DFT results

We ran PBE on B2 ZrRu (Pm-3m) and found that its theoretical E$_{g}$ is 0.00 eV.

When O3-NaCoO2 (R-3m) is calculated with HSE06, the theoretical E$_{g}$ is 4.11 eV.

We ran HSE06+D3 on HfN$_{4}$TiZn$_{2}$ (#8) and found that its theoretical E$_{g}$ is 2.65 eV.

We ran HSE06 on elpasolite dicesium sodium yttrium hexachloride and found that its theoretical E$_{g}$ is 6.52 eV.

We ran r²SCAN+rVV10 on F$_{2}$GeO (#14) and found that its theoretical E$_{g}$ is 4.05 eV.

In the lab, AsOYZn (P4/nmm) shows a band gap of 1.9 eV (optical). When AsOYZn (#129) is calculated with HSE06, the theoretical E$_{g}$ is 1.81 eV.

Measurements on ClO3PbV (Pnma) find a band gap of 2.25 eV (powder, diffuse reflectance). We ran HSE06 on ClO$_{3}$PbV (#62) and found that its theoretical E$_{g}$ is 3.18 eV.

When AcInO$_{3}$ (#62) is calculated with r2SCAN, the theoretical E$_{g}$ is 3.14 eV.

When GaS$_{4}$Tl$_{5}$ (#2) is calculated with HSE06, the theoretical E$_{g}$ is 1.55 eV.

We ran PBEsol on TlVO3 (Pbcm) and found that its theoretical E$_{g}$ is 2.76 eV.

We ran HSE06 on AlF$_{6}$Tl (#14) and found that its theoretical E$_{g}$ is 5.39 eV.

We ran r2SCAN on BaGeRu (#63) and found that its theoretical E$_{g}$ is 0.00 eV.

As measured, MoAs2 (C2/m) has a band gap of 0 eV (a metal, no gap). When MoAs$_{2}$ (molybdenum diarsenide) (#36) is calculated with r2SCAN, the theoretical E$_{g}$ is 0.00 eV.

When beta-lithium metatitanate (#15) is calculated with HSE06, the theoretical E$_{g}$ is 4.86 eV.

In the lab, UO3 (P-3m1) shows a band gap of 2.26 eV (film, UV-vis spectroscopy). We ran HSE06 on α-uranyl oxide (#164) and found that its theoretical E$_{g}$ is 2.99 eV.

We ran DD-r²SCANH with spin-orbit coupling on In6WO12 (R-3) and found that its theoretical E$_{g}$ is 4.45 eV.

We ran HSE06 on ordered AlAs$_{0.75}$P$_{0.25}$ (#156) and found that its theoretical E$_{g}$ is 2.35 eV.

When AlRuTh (#189) is calculated with r2SCAN, the theoretical E$_{g}$ is 0.00 eV.

Measurements on LiRh (P-6m2) find a band gap of 0 eV (a metal, no gap). We ran PBE on LiRh (#187) and found that its theoretical E$_{g}$ is 0.00 eV.

When Hg$_{2}$N$_{4}$Zr$_{5}$ (#166) is calculated with r2SCAN, the theoretical E$_{g}$ is 0.00 eV.

We ran r2SCAN on BiMg2VO6 (Cmcm) and found that its theoretical E$_{g}$ is 3.73 eV.

When Cl$_{2}$Ga$_{2}$O$_{4}$Sn (#12) is calculated with HSE06, the theoretical E$_{g}$ is 4.48 eV.

We ran r²SCAN+rVV10 on NiSn2 (Fm-3m) and found that its theoretical E$_{g}$ is 0.00 eV.

We ran HSE06 on As$_{4}$Ba$_{3}$Li$_{4}$ (#71) and found that its theoretical E$_{g}$ is 0.51 eV.

We ran HSE06 on O$_{12}$PbSn$_{3}$Zn$_{4}$ (#1) and found that its theoretical E$_{g}$ is 2.45 eV.

We ran HSE06 on Bi(IO3)2Br (C2) and found that its theoretical E$_{g}$ is 3.68 eV.

When Ga$_{5}$NiPa (#123) is calculated with r2SCAN, the theoretical E$_{g}$ is 0.00 eV.

We ran HSE06 with spin-orbit coupling on Br$_{3}$LiPb (#63) and found that its theoretical E$_{g}$ is 3.45 eV.

We ran DD-r²SCANH with spin-orbit coupling on BaCaN$_{4}$O$_{12}$ (#82) and found that its theoretical E$_{g}$ is 8.06 eV.

We ran HSE06 on As$_{4}$IKO$_{6}$ (#191) and found that its theoretical E$_{g}$ is 3.60 eV.

In the lab, NaBiO3 (R-3) shows a band gap of 2.6 eV. When ilmenite-type sodium metabismuthate is calculated with HSE06, the theoretical E$_{g}$ is 2.65 eV.

We ran HSE06 on Lu$_{2}$PbSe$_{4}$ (#62) and found that its theoretical E$_{g}$ is 2.35 eV.